DFT results

According to PBE+D3(BJ), P replacing S (next to 1 Mo and 2 W) in Mo2ReS8W (Pmm2) (P doping level: 6.25%) has a DOS within ~0.4 eV of EF of 0.262 states/eV per atom. At the HSE level, a neutral Mo-on-Se antisite (site 1 of 4) in ordered W0.25Mo0.75Se2 (Pmm2) (24 atoms/cell) (remark: doubtful) shows a total spin magnetic moment of the cell of 2 μB. According to DFT-LDA, S replacing N (site 1 of 4) in B3N2P (Cm) (1-in-12 replacement) has a calculated widest gap in the density of states around EF of 0.730 eV and a calculated energy gap between occupied and unoccupied states of 0.000 eV. According to DFT-LDA, an ordered Cd0.5Zn0.5Sb2(1 1 0) slab (F222) (film thickness 6.9 Å) has a valence band maximum below the vacuum level of 4.57 eV. At the PBEsol+D3(BJ) level, the (11-20) surface of Sr2NI (R-3m) (5.9 Å film) shows an electron affinity (EA) of 1.83 eV. According to GGA-PBE, a neutral S-on-Tl antisite in erniggliite (As2S6SnTl2) (pure-element reservoirs, 33-atom supercell) has a ΔEf of 1.93 eV. At the GGA-PBEsol level, a CaGe2(10-10) slab (P63mc) (film thickness 6.9 Å) shows an average nearest-neighbour interatomic distance of 2.699 Å, a separation of the film's two opposite outermost atomic planes of 8.312 Å and a minimum nearest-neighbour distance of 2.466 Å. According to DFT-LDA, neutral interstitial H in C5GeSi6 (P31m) (36 atoms/cell) (remark: doubtful: the moment doesn't fit the electron count, so bands are partly filled on this k-mesh) has a total spin magnetic moment of the cell of 0.682 μB and a largest single-site spin moment (m_max) of 0.150 μB. At the GGA-PBEsol level, Al4AsIn4P4Sb3 (Cm) shows a mean As–neighbor distance (4 nearest neighbors) of 2.569 Å and a mean Sb–neighbor distance (4 nearest neighbors) of 2.676 Å. At the GGA-PBEsol level, Al3AsNP (P3m1) shows a calculated Eg of 0.00 eV. At the GGA-PBE level, a film with its surfaces parallel to the (001) planes of W (approximately 14 Å thick) shows a vacuum work function of 3.56 eV. According to DFT-LDA, zinc-blende AlSb has a cell parameter a of 6.106 Å, a mass density of 4.340 g/cc, an average nearest-neighbour interatomic distance of 2.644 Å and a minimum nearest-neighbour distance of 2.644 Å. As measured, AlSb (F-43m) has a = 6.13 Å (single crystal, 300 K) and a density of 4.28 g/cm³. At the GGA-PBE level, the (101) surface of C16 Zr2Ni (I4/mcm) (6.1 Å film) shows a vacuum work function of 3.56 eV. According to PBE0@PBE, an As6Ga5In(0 1 0) slab (Cm) (film thickness 12.2 Å) has a calculated Eg of 2.11 eV. According to GGA-PBEsol, ordered Si0.5Ge0.5 (P3m1) has a calculated widest gap in the density of states around EF of 0.356 eV and a calculated energy gap between occupied and unoccupied states of 0.356 eV. Experiment gives Si0.5Ge0.5 (alloy, amorphous) an optical gap of 1.43 eV (film, hydrogenated a-Si,Ge:H, about 50 at.% Ge, magnetron sputtered, Tauc plot). According to BLYP, a 2D form of Bi4Sb2Te9 has an electron affinity (EA) of 4.04 eV. At the PET-OMat-S (machine-learned potential) level, ordered ReSi0.5Ge0.5 (P21) shows a formation energy of -0.06 eV per atom. According to GGA-PBEsol, a (10-10) film of YAuSn (about 8 Å thick) has a vacuum work function of 4.57 eV. At the AM05 level, N replacing O (site 2 of 2) in O3SrTi (P4/mmm) (+1% equibiaxial strain parallel to (001), N doping level 5.56%) shows a total spin magnetic moment of the cell of 1 μB and a largest single-site spin moment (m_max) of 0.532 μB. According to PBE+rVV10L, a 2D form of CHgSeSi (R3m) (3-layer-thick film) has a DOS within ~0.2 eV of EF of 0.354 states/eV per atom. According to rSCAN, a sheet of 3R-WS2 (R3m) (2 layers) (remark: doubtful) has a valence band maximum below the vacuum level of 5.45 eV. Experimentally, WS2 (R3m) has an ionisation energy of 5.74 eV (film, 1 layer). At the WC level, the (11-20) surface of ferroelectric LiTaO3 (R3c) (7.7 Å film) (remark: doubtful: it includes the strain energy of another functional's geometry) shows a surface energy of 1.53 J/m². According to CHGNet 0.3.0 (machine-learned potential), AlLi2O4V (Pmmn) has a mean atomic volume of 10.2 Å3/atom. At the GGA-PBEsol level, an InMgRuZr(1 1 0) slab (P4mm) (film thickness 4.6 Å) shows a vacuum work function of 4.15 eV.